Within PBEsol, Mg2GeSiO6 (R3) (-1.2% biaxial strain in the (0001) plane) is found to have a volume of 9.1 Å³/atom.
PtHgSeTe (P4/mmm, No. 123) (constrained to the PtPbSeTe lattice) was studied in LDA, where its density of states within about 0.2 eV of the Fermi level equals 0.580 states/eV per atom and its mean Fermi velocity equals 7.935 10⁵ m/s.
Mn2FeCo (P4/mmm, No. 123) (-1% uniaxial deformation along [001]) was studied in MEAM (force field), where its volume equals 11.6 Å³/atom.
Within PBE+D3, LiBiF4 (R-3m, No. 166) (remark: doubtful) is found to have a hole mass (harmonic mean over directions) of 5.359 m_e.
Within LAK, NbN (Fm-3m, No. 225) is found to have a volume of 11.3 Å³/atom. In experiments on it, the volume is 10.57 Å³/atom (diffraction).
Within LDA, La2NiSnO6 (P4/mmm, No. 123) (constrained to the La2NiGeO6 lattice) is found to have a net moment of 0.05 μB/atom.
Within rev-vdW-DF2, GaB3N4 (Imm2) (at 3 GPa) is found to have a volume of 9.7 Å³/atom.
Within RPBE, AlN (F-43m) (+2% uniaxial strain along [001]) is found to have a volume of 10.8 Å³/atom. In experiments on unstrained AlN (P63mc), the volume is 10.43 Å³/atom (diffraction).
ThPdSn (F-43m, No. 216) was studied in PBEsol, where its lowest optical phonon at the zone centre (negative if imaginary) equals 133.0 cm⁻¹.
rock-salt YSb (Fm-3m) (on the lattice of YBi) was studied in r²SCAN, where its Poisson's ratio (Hill average) equals 0.216, its longitudinal speed of sound in a polycrystal equals 4.245 km/s, its transverse speed of sound in a polycrystal equals 2.556 km/s and its elastic Debye temperature equals 266.2 K.
Within r²SCAN, RuNi3CuAl5 (P4mm, No. 99) is found to have a volume of 12.3 Å³/atom.
SnGeSe2 (Pmc2_1, No. 26) (+2% uniaxial deformation along [100]) was studied in rev-vdW-DF2 (remark: doubtful), where its mean electron mass equals 0.22 m_e.
Mn3AgN (P-4m2, No. 115) (under biaxial strain of +1% in the (001) plane) was studied in PET-OMat-S (machine-learned potential) (remark: doubtful), where its volume equals 12.9 Å³/atom. In the lab, unstrained Mn3AgN (Pm-3m) shows a volume of 12.99 Å³/atom (diffraction).
AuCuCd2Pb2 (F222, No. 22) (-3% uniaxial deformation along [001]) was studied in PBE, where its lattice constant a equals 5.427 Å, its lattice constant b equals 10.24 Å, its lattice constant c equals 9.913 Å, its density equals 10.85 g/cm³, its mean distance to the nearest neighbour equals 2.909 Å and its shortest distance from Pb to its first shell of neighbours equals 2.991 Å.
Within WC, CoAg (P-6m2) (-1.2% uniaxial strain along [1-100]) is found to have a density of states within about 0.2 eV of the Fermi level of 1.171 states/eV per atom, a mean Fermi velocity of 3.004 10⁵ m/s, a spin polarisation near the Fermi level of -74.30 % and a largest spin moment on one atom of 1.771 μB.
HfZr2SiO8 (R-3m, No. 166) (constrained to the HfZr2TiO8 lattice) was studied in PBEsol, where its hole mass (harmonic mean over directions) equals 1.300 m_e.